Simulation summary

- tetragonal Ba$_{2}$ScTaO$_{6}$ (space group P4/mmm): DFT (LDA) elastic stiffness coefficient c$_{33}$ 295.1 GPa, elastic stiffness coefficient c$_{44}$ 95.82 GPa
- tetragonal AuGa$_{2}$ (space group P4/mmm): DFT-PBEsol V/N 18 A^3/atom; vs lab value: AuGa2 (Fm-3m): volume 18.57 Å³/atom (diffraction)